Calculated properties

Q: What does DFT-PBE give for InGaO₃ in R32, no. 155 (+2.4% biaxial strain parallel to (0001))?
A: The strain perpendicular to the (0001) plane is -1.995 %.

Task: estimate the DFT-PBE result for Ta₃NbTi₂C₆ in C2, no. 5.
Answer: cell parameter a 5.430 Å, b lattice parameter 9.401 Å, cell parameter along the c axis 5.430 Å, theoretical density 10.21 g/cm³, mean distance to the closest neighbouring atom 2.196 Å and angle β between the conventional lattice vectors a and c 109.5 degrees

Q: What does DFT-HSE06 give for BaCaHfZrO₆ in I-4, no. 82?
A: The calculated bandgap energy is 5.45 eV.

Task: estimate the rigid-ion Morse (force field) result for SnGeSi2O8 in P1 (+1% biaxial strain in the (001) plane).
Answer: V/N 17.1 A^3/atom

Q: What does SevenNet-l3i5 (machine-learned potential) give for BaMgOSe in Pm, no. 6?
A: The V/N is 24.2 A^3/atom.

As measured, Zn (P63/mmc) has a volume of 15.21 Å³/atom (diffraction).
Task: estimate the PBE+D3(BJ) result for hexagonal close-packed zinc metal.
Answer: V/N 14.2 A^3/atom

When Ru (P63/mmc) is measured, the volume is 13.55 Å³/atom (diffraction).
Q: What does DFT-PBE give for Ru (elemental ruthenium)?
A: The V/N is 13.9 A^3/atom.

Task: estimate the AM05 result for Ga₂TeS in P4/mmm, no. 123 (under 4 GPa pressure).
Answer: V/N 20.1 A^3/atom

Q: What does PBE+D3(BJ) give for PbSnO₂ in P4/nmm, no. 129 (+1.6% biaxial strain parallel to (001))?
A: The strain perpendicular to the (001) plane is -1.763 %.

Q: What does LAK give for Ga₄Al₃P₇ in R3m, no. 160 (R3m chemical order, 14% hetero-pairs) (remark: doubtful: it includes the strain energy of another functional's geometry)?
A: The energy relative to the R3m ordering with 29% unlike pairs is -0.420 meV/atom.

Task: estimate the DFT-PBEsol result for Si₂P₂O in Cmc2₁, no. 36.
Answer: calculated direct gap Eg,dir 1.463 eV

Task: estimate the PBEsol+U result for FeTa₂O₆ (ferrous tantalate) in P4₂/mnm, no. 136 (spin-polarized, FM).
Answer: total magnetic moment per atom 0.44 μB/atom

Q: What does WC give for CdZnS₂ in P3m1, no. 156 (under uniaxial strain of +1.5% in the [1-100] direction, other dimensions fixed)?
A: The harmonic mean of the directional hole effective masses is 0.364 m0.

Q: What does DFT (LDA) give for CoAg in R-3m, no. 166?
A: The ΔEf is 0.50 eV per atom.

Task: estimate the DFT-PBE result for InGaScAlO₆ in Cm, no. 8 (+1.5% biaxial strain parallel to (001)).
Answer: CBM effective mass 0.33 m0

Q: What does SevenNet-l3i5 (machine-learned potential) give for AgPO₃ (silver(I) metaphosphate) in R3m, no. 160 (remark: without LO-TO splitting)?
A: The top zone-centre optical mode is 1195 1/cm.